{"compound": "Ga6PSb5", "space_group": "Pm", "system": "Ge substituting for Ga (site 2 of 6), 1 in 12", "method": "DFT-PBEsol", "density of states within about 0.4 eV of the Fermi energy [states/eV per atom]": 0.095}
{"compound": "GeI2", "space_group": "P63mc", "system": "Ga substituting for Ge, 1 in 8", "method": "DFT (LDA)", "remark": "doubtful", "M_tot per cell [Bohr magnetons]": 0.406, "highest spin magnetic moment among all atomic sites [Bohr magnetons]": 0.091}
{"compound": "Ga3AlN2P2", "space_group": "Amm2", "system": "Hg substituting for Al, 1 in 4", "method": "DFT (LDA)", "remark": "doubtful", "M_tot per cell [Bohr magnetons]": 0.002, "highest spin magnetic moment among all atomic sites [Bohr magnetons]": 0.000}
{"compound": "Mg2SnSiAs4(100)", "space_group": "I-4", "system": "9.0 Å slab", "method": "DFT-HSE06", "calculated direct band gap [eV]": 1.527}
{"compound": "BiSF", "space_group": "Pnma", "system": "isolated sheet, 2 layers thick", "method": "HSE06+D3(BJ)", "E_vac − E_CBM [eV]": 3.72}
{"compound": "YAu3", "space_group": "Pmmn", "method": "DFT-r2SCAN", "density of states within about 0.4 eV of the Fermi energy [states/eV per atom]": 0.329}
{"compound": "SrTe3", "space_group": "P-421m", "method": "DFT-HSE06", "threshold energy for strong absorption (10 per micrometer) [eV]": 2.036, "reflectivity R(λ = 589 nm) [%]": 41.70, "real refractive index (589 nm)": 4.555, "imaginary part of the refractive index at 589 nm": 0.628, "real refractive index (193 nm)": 1.519, "imaginary part of the refractive index at 193 nm": 1.887}
{"compound": "IrCo2Ag", "space_group": "R-3m", "method": "DFT-PBEsol", "density of states within about 0.2 eV of the Fermi energy [states/eV per atom]": 0.882, "spin polarisation in the vicinity of the Fermi level [%]": -34.46, "highest spin magnetic moment among all atomic sites [Bohr magnetons]": 1.746}
{"compound": "Ba2PtAuAl4(010)", "space_group": "Amm2", "system": "4.3 Å slab", "method": "DFT-HSE06", "density of states within about 0.2 eV of the Fermi energy [states/eV per atom]": 0.433}
{"compound": "stannite-type copper cadmium tin selenide", "system": "As dopant on a Cu site (As_Cu), x_As = 25%", "method": "HSE12s", "calculated width of the largest electronic gap close to E_F [eV]": 0.634, "calculated gap between the highest occupied and lowest unoccupied levels [eV]": 0.634, "measured": "undoped Cu2CdSnSe4 (I-42m): band gap 0.98 eV"}
{"compound": "BaCu2GaS4", "space_group": "I-42m", "system": "(100) surface, 15.8 Å film", "method": "DFT-HSE06", "remark": "doubtful: the cell's symmetry or starting geometry may have kept it from a lower structure", "density of states within about 0.2 eV of the Fermi energy [states/eV per atom]": 0.443}
{"compound": "ScAl2Si", "space_group": "I-4m2", "system": "Pb substituting for Si, 11.1% Pb", "method": "r2SCAN+SOC", "density of states within about 0.4 eV of the Fermi energy [states/eV per atom]": 0.343}
{"compound": "Y5HfN6", "space_group": "C2/m", "method": "r2SCAN+D3(BJ)-ATM", "average volume per atom [Å³/atom]": 13.9}
{"compound": "Zr8N3O2", "space_group": "C2/m", "method": "DFT-PBEsol", "incompressibility [GPa]": 191}
{"compound": "BiGaO3", "space_group": "Pcca", "system": "(001) surface, 5.0 Å film", "method": "HISS", "VBM depth below vacuum [eV]": 6.44}
{"compound": "Ag2HgGeS4", "space_group": "I-42m", "system": "P dopant on a S site (P_S), substitution level 1/16", "method": "DFT-PBEsol", "substitution energy [eV]": 1.09}
{"compound": "cesium selenide (Cs2Se)", "system": "(010) thin film, approx. thickness 10 Å, Rb instead of the outermost Cs", "method": "DFT-PBEsol", "average nearest-neighbor distance ⟨d_NN⟩ [Å]": 3.406, "thickness between the outermost atoms [Å]": 7.050, "nearest-neighbour distance from a substitution site to the rest of the slab [Å]": 3.377}
{"compound": "Ni2Se3", "space_group": "R-3c", "method": "DFT-r2SCAN", "density of states within about 0.4 eV of the Fermi energy [states/eV per atom]": 0.561}
{"compound": "cubic zirconium(IV) nitride", "system": "Gd dopant on a Zr site (Gd_Zr), substitution level 1/12", "method": "r2SCAN0", "remark": "doubtful", "M_tot per cell [Bohr magnetons]": 6.75, "highest spin magnetic moment among all atomic sites [Bohr magnetons]": 6.955}
{"compound": "Ir6Zn5Ge", "space_group": "Cmmm", "method": "DFT (LDA)", "remark": "doubtful: it includes the strain energy of another functional's geometry", "enthalpy of formation [eV atom⁻¹]": -0.21}
{"compound": "GeAsSe", "space_group": "C2/m", "system": "sheet, 5 layers", "method": "DFT (LDA)", "VBM depth below vacuum [eV]": 4.59}
{"compound": "Rb6AsBi", "space_group": "P-6m2", "method": "DFT-PBEsol", "average volume per atom [Å³/atom]": 46.1}
{"compound": "Al4Se3SCl4", "space_group": "P3m1", "method": "rev-vdW-DF2", "stiffness matrix element C44 [GPa]": 5.39, "Γ-point frequency of the computational cell's topmost phonon branch [cm⁻¹]": 554.3, "ΔH_mix relative to AlSCl (P3m1) and AlSeCl (P3m1) [meV atom⁻¹]": 2.165, "ν (Hill average)": 0.267}
{"compound": "LaAuGa2", "space_group": "R-3m", "method": "r2SCAN+SOC", "density of states within about 0.4 eV of the Fermi energy [states/eV per atom]": 0.431}
{"compound": "La5Pb3Sb", "space_group": "P63/mcm", "system": "Sn substituting for Pb, 16.7% Sn", "method": "vdW-DF3-opt1", "density of states within about 0.4 eV of the Fermi energy [states/eV per atom]": 0.872}
{"compound": "Ca2Pt2GaSn3", "space_group": "Cm", "system": "neutral Ga vacancy, 32-atom cell, from the pure elements", "method": "DFT-r2SCAN", "energy of formation [eV]": 1.01}
{"compound": "NbV3O8", "space_group": "C2/m", "method": "DFT-HSE06", "magnetization M [μB/atom]": 0.33}
{"compound": "ordered Hg0.75Zn0.25S", "space_group": "Cm", "method": "SCAN+rVV10", "remark": "doubtful: it includes the strain energy of another functional's geometry", "enthalpy of formation [eV atom⁻¹]": -0.37}
{"compound": "ReCr2O6(100)", "space_group": "P42/mnm", "system": "4.5 Å slab", "method": "DFT-HSE06", "magnetization M [μB/atom]": 0.78}
{"compound": "TaW6Al", "space_group": "P4/mmm", "system": "neutral vacancy on the Ta sublattice (V_Ta), 32-atom host supercell", "method": "HSE12s", "density of states within about 0.4 eV of the Fermi energy [states/eV per atom]": 0.587}
{"compound": "Ta2PdSe6", "space_group": "C2/m", "method": "MS0", "density of states within about 0.4 eV of the Fermi energy [states/eV per atom]": 0.147}
{"compound": "RhNi2Zn3(101)", "space_group": "P4/mmm", "system": "11.0 Å slab", "method": "vdW-DF3-opt2", "density of states within about 0.2 eV of the Fermi energy [states/eV per atom]": 0.515}